vaesite (NiS2) / r2SCAN+D4 / lattice parameter a: 5.667 Å; vs expt.: a = 5.679 Å (vaesite, pyrite type)
Cs3Bi2I6Cl3 (space group P-3m1, No. 164) / revTPSS / lattice parameter a: 8.359 Å / c: 10.153 Å; vs expt.: a = 8.244, c = 10.034 Å (trigonal layered <111> halide perovskite, 300 K, synchrotron powder XRD refinement)
PrRu4P12 (space group Im-3) / optB86b-vdW / lattice parameter a: 8.085 Å; vs expt.: a = 8.052 Å (filled skutterudite)
Heusler Co2MnSi / revPBE+D3 / lattice parameter a: 5.552 Å; vs expt.: a = 5.654 Å
HoVO4 (space group I41/amd, No. 141) / PBE0 / lattice parameter a: 7.093 Å / c: 6.235 Å; vs expt.: a = 7.123, c = 6.289 Å (zircon, powder XRD)
greenockite (CdS) / r2SCANh / lattice parameter a: 4.159 Å / c: 6.752 Å; vs expt.: a = 4.135, c = 6.749 Å (hexagonal)
orthorhombic I (space group Cmce, No. 64) / HSE06 / lattice parameter a: 8.435 Å / b: 4.696 Å / c: 9.916 Å; vs expt.: a = 4.79 Å (oC8, on the paper's own axes)
CuAl2-type Zr2Ni / r2SCAN / lattice parameter a: 6.475 Å / c: 5.239 Å; vs expt.: a = 6.509, c = 5.259 Å (303 K, powder XRD)
CaB6 (space group Pm-3m) / PBEsol / lattice parameter a: 4.126 Å; vs expt.: a = 4.152 Å (CaB6 type, 300 K, X-ray diffraction)
Pb2NbO2(SeO3)2Cl (space group P21, No. 4) / MS2 / lattice parameter a: 8.661 Å / b: 5.415 Å / c: 10.785 Å / unit-cell angle β: 112.45 degrees
C15 LaPt2 / BEEF-vdW / lattice parameter a: 7.916 Å; vs expt.: a = 7.755 Å (diffraction)
GdScS3 (space group Pnma, No. 62) / vdW-DF-cx / lattice parameter a: 7.036 Å / b: 9.404 Å / c: 6.314 Å; vs expt.: a = 7.036, b = 9.457, c = 6.383 Å (diffraction, on the paper's own axes)
Cs2HgSn3Se8 (space group P212121, No. 19) / vdW-DF-cx / lattice parameter a: 7.918 Å / b: 12.488 Å / c: 18.473 Å; vs expt.: a = 7.92, b = 12.666, c = 18.538 Å (293 K, diffraction, on the paper's own axes)
TlHgCl3 (space group Pnma, No. 62) / rVV10 / lattice parameter a: 8.974 Å / b: 4.268 Å / c: 14.352 Å; vs expt.: a = 9.16, b = 4.355, c = 14.04 Å (powder X-ray diffraction, on the paper's own axes)
Mn5Si3O12 garnet / vdW-DF3-opt2 / lattice parameter a: 11.804 Å; vs expt.: a = 11.85 Å (diffraction)
NbIr (space group P4/mmm, No. 123) / PBE / lattice parameter a: 2.872 Å / c: 3.893 Å; vs expt.: a = 2.848, c = 3.863 Å (diffraction)